First-principles data

compound; space group; case; functional; remark; result; observed
PdCoO₂ delafossite; -; at p = 7.5 GPa; HSE06; -; calculated band gap 0.00 eV; PdCoO2 (R-3m) at ambient pressure: band gap = 0 eV (a metal, no gap)
CaCdBr2; R-3m; -; PET-OMAD-S (machine-learned potential); without LO-TO splitting; highest zone-center phonon frequency 244 cm⁻¹; -
B3 MgTe; -; +2.4% (001) biaxial strain; HSE06; -; calculated smallest direct gap 3.079 eV; unstrained MgTe (F-43m): band gap = 3.5 eV (quoted in the Experimental column of Table 1)
Cs₂K₂ZnP₂; No. 166; -0.75% (112̄0) biaxial strain; PBEsol; -; volume 36.8 Å³ per atom; -
RbIBr₂; No. 166; -; PBEsol; -; calculated band gap 1.71 eV; -
Pd2AuIn; P4/mmm; -; r2SCAN; -; calculated band gap 0.00 eV; -
InAl₃P₃Bi; No. 156; at p = 1.5 GPa; HSE06; without LO-TO splitting; highest zone-center phonon frequency 461 cm⁻¹; -
WPtAu; No. 129; -; MACE-MPA-0 (machine-learned potential); -; "shear modulus (Hill average) 53.64 GPa; Young's modulus (Hill average) 147.7 GPa; elastic constant C11 333.6 GPa; elastic constant C12 145.3 GPa; elastic constant C13 150.5 GPa; elastic constant C33 251.3 GPa"; -
MgLaCuAu; R3m; on the lattice of MgLaPtAu; r2SCAN; -; resistivity at 300 K 26.5 μΩ cm; -
AuAgSn; Imm2; -; vdW-DF3-opt2; doubtful: it includes the strain energy of another functional's geometry; formation energy -0.05 eV per atom; -
VIr₂Ni₂; No. 12; -; optB88-vdW; doubtful: the average over energy may be far from the value at the Fermi level itself, and can even change the other way; density of states within about 0.2 eV of the Fermi level 1.355 states/eV per atom; -
LuRuIrGa₂; No. 119; -; SOGGA; -; formation energy -0.47 eV per atom; -